- ordered Ge0.5Sn0.5Se0.75Te0.25 in P4mm: B1WC theoretical bandgap energy 0.6 eV
- monoclinic WZnO4: SOGGA11-X theoretical minimum direct energy gap 6.506 eV
- ZnFeMnV in F-43m: MACE-MPA-0 (machine-learned potential) lowest optical-branch frequency at the BZ center (negative for an imaginary mode) 189.8 1/cm
- spinel Ni2GeO4, +3% [110] uniaxial strain: PBEsol+U maximum spin magnetic moment on a single atom 1.733 μ_B [experimental value: unstrained Ni2GeO4 (spinel, Fd-3m): ordered moment 2.2 μB (for Ni, neutron diffraction)]
- ZrSeTe in I2_12_12_1, +0.5% [010] uniaxial strain: PET-OMat-S (machine-learned potential) volume 38 Å^3/atom
- Ba7Sb3N2 in I4/mmm, at 1.5 GPa: PBEsol volume 33 Å^3/atom
- Al6Si5 in R-3c, at 15 GPa: HSE06 electron effective mass 0.21 m0
- GaAuSr2 in R3m: PBEsol ΔEf -0.5 eV atom⁻¹
- UBi2O6 in P-3m1: PET-MAD-S 1.6+D3(BJ) (machine-learned potential) volume 14 Å^3/atom
- C4H11NO2 in P2_1/c, at 1.5 GPa: r2SCAN+D3(BJ) unit-cell edge length a 5.725 Å, b lattice parameter 10.17 Å, lattice parameter c 10.24 Å, ρ 1.413 g cm⁻³, average nearest-neighbor distance 1.085 Å, smallest first-neighbour distance of carbon 1.089 Å [experimental value: C4H11NO2 (P21/c): a = 6.086 Å (single crystal, 200 K, single-crystal X-ray diffraction, on the paper's own axes)]
- HgSn2PbTe4 in Cmmm: LDA (remark: doubtful: it includes the strain energy of another functional's geometry) relative energy vs. P2/m ordering -9.037 meV atom⁻¹
- chalcopyrite CdGeAs2, biaxially strained by -1.2% in the (100) plane: r2SCAN lattice parameter c 11.17 Å, ρ 5.560 g cm⁻³, average nearest-neighbor distance 2.487 Å, smallest first-neighbour distance of cadmium 2.641 Å, longest Cd bond length in the first coordination shell 2.642 Å, relative change in the (100) interplanar spacing 1.232 % [experimental value: unstrained CdGeAs2 (I-42d): density 5.6 g/cm³ (crystalline state); unstrained CdGeAs2 (tetragonal, I-42d): a = 5.943, c = 11.217 Å]
- AgIn5 in P4/mmm: PET-OMAD-S (machine-learned potential) arithmetic mean of the Voigt and Reuss shear moduli 6.21 GPa, polycrystalline Young's modulus (Hill) 17.83 GPa, single-crystal elastic constant C11 57.73 GPa, single-crystal elastic constant C12 36.80 GPa, single-crystal elastic constant C13 42.34 GPa, single-crystal elastic constant C33 54.15 GPa
- La2Zr2O7 in Fd-3m: r2SCAN+SOC (remark: doubtful) hole effective mass (harmonic mean over directions) 0.842 m0
- ordered Cd0.4Mg0.6Te in I-4m2: r2SCANh theoretical minimum direct energy gap 2.655 eV
- GaCoNiV in F-43m: r2SCAN volume 12 Å^3/atom